PET-OMat-S (machine-learned potential) predicts that TaSi2C2Sn [P3m1] (remark: without LO-TO splitting) has a highest phonon wavenumber at q = 0 (without LO–TO splitting) of 838 cm⁻¹.
PET-OMat-S+D3(BJ) (machine-learned potential) gives Al2SeS [R3m] (remark: without LO-TO splitting) a highest phonon wavenumber at q = 0 (without LO–TO splitting) of 470 cm⁻¹.
optB88-vdW gives ZrPtS4 [C2/m] (remark: without LO-TO splitting) a highest phonon wavenumber at q = 0 (without LO–TO splitting) of 340 cm⁻¹.
PBE predicts that Zr3Ge3N8 [R3] (remark: without LO-TO splitting) has a highest phonon wavenumber at q = 0 (without LO–TO splitting) of 786 cm⁻¹.
PET-OMat-S (machine-learned potential) predicts that Zn2SbI [P-6m2] (at 0.5 GPa) (remark: without LO-TO splitting) has a highest phonon wavenumber at q = 0 (without LO–TO splitting) of 139 cm⁻¹.
PET-OMAD-S (machine-learned potential) gives Li2HfMoO6 [R3] (remark: without LO-TO splitting) a highest phonon wavenumber at q = 0 (without LO–TO splitting) of 857 cm⁻¹.
PBEsol gives an atomically thin sheet of gallium selenide (remark: without LO-TO splitting) a highest phonon wavenumber at q = 0 (without LO–TO splitting) of 312 cm⁻¹.
PBEsol gives ordered Mg0.25Cd0.5Zn0.25Te [Pm] (remark: without LO-TO splitting) a highest phonon wavenumber at q = 0 (without LO–TO splitting) of 259 cm⁻¹.
PBEsol predicts that ordered Ga0.5Al0.5N [P4/mmm] (remark: without LO-TO splitting) has a highest phonon wavenumber at q = 0 (without LO–TO splitting) of 641 cm⁻¹.
PBE+D3 predicts that Li7Au2N3 [R-3m] (remark: without LO-TO splitting) has a highest phonon wavenumber at q = 0 (without LO–TO splitting) of 796 cm⁻¹.
PBEsol gives ordered Mg0.5Cd0.5Se0.25Te0.75 [Fmm2] (remark: without LO-TO splitting) a highest phonon wavenumber at q = 0 (without LO–TO splitting) of 271 cm⁻¹.
LDA predicts that rocksalt titanium carbide [Fm-3m] (remark: without LO-TO splitting) has a highest phonon wavenumber at q = 0 (without LO–TO splitting) of 552 cm⁻¹.
r2SCAN+D3(BJ)-ATM gives fluorite-type strontium chloride [Fm-3m] (+2% biaxial strain in the (001) plane, other dimensions held) (remark: without LO-TO splitting) a highest phonon wavenumber at q = 0 (without LO–TO splitting) of 184 cm⁻¹.
LDA gives ordered Al0.5In0.5N [R-3m] (+2.25% uniaxial strain along [0001]) (remark: without LO-TO splitting) a highest phonon wavenumber at q = 0 (without LO–TO splitting) of 605 cm⁻¹.
PBE+D3(BJ) gives cadmium chloride [R-3m] (+1% uniaxial strain along [11-20]) (remark: without LO-TO splitting) a highest phonon wavenumber at q = 0 (without LO–TO splitting) of 223 cm⁻¹.
GFN1-xTB (tight binding) gives RuCo2NiSi8 [C2/m] (remark: without LO-TO splitting) a highest phonon wavenumber at q = 0 (without LO–TO splitting) of 379 cm⁻¹.
LDA predicts that CuSbCl4 [P2/m] (remark: without LO-TO splitting) has a highest phonon wavenumber at q = 0 (without LO–TO splitting) of 288 cm⁻¹.
PBEsol gives titanium monosilicide [Cmmm] (+3.38% shear strain between [010] and [001]) (remark: without LO-TO splitting) a highest phonon wavenumber at q = 0 (without LO–TO splitting) of 366 cm⁻¹.
PBE predicts that chalcopyrite magnesium silicon nitride (+3% uniaxial strain along [110]) (remark: without LO-TO splitting) has a highest phonon wavenumber at q = 0 (without LO–TO splitting) of 849 cm⁻¹. As measured, unstrained MgSiN2 (wurtzite-derived orthorhombic, Pna21) has a highest zone-centre phonon of 1026 cm⁻¹ (powder, Raman).
revPBE+D3(BJ) gives ordered LiCl0.5Br0.5 [P3m1] (+1% biaxial strain in the (0001) plane) (remark: without LO-TO splitting) a highest phonon wavenumber at q = 0 (without LO–TO splitting) of 384 cm⁻¹.
PBE+D3(BJ) predicts that Al2SbAs [P3m1] (remark: without LO-TO splitting) has a highest phonon wavenumber at q = 0 (without LO–TO splitting) of 360 cm⁻¹.
SevenNet-0 (machine-learned potential) gives w-aluminum nitride (remark: without LO-TO splitting) a highest phonon wavenumber at q = 0 (without LO–TO splitting) of 672 cm⁻¹. Experimentally, AlN (F-43m) has a highest zone-centre phonon of 646 cm⁻¹ (film, infrared spectroscopic ellipsometry).
PET-OMat-S (machine-learned potential) predicts that MnFeGe2 [P6/mmm] (remark: without LO-TO splitting) has a highest phonon wavenumber at q = 0 (without LO–TO splitting) of 351 cm⁻¹.
r²SCAN predicts that RuNiSi2 [P4/mmm] (remark: without LO-TO splitting) has a highest phonon wavenumber at q = 0 (without LO–TO splitting) of 455 cm⁻¹.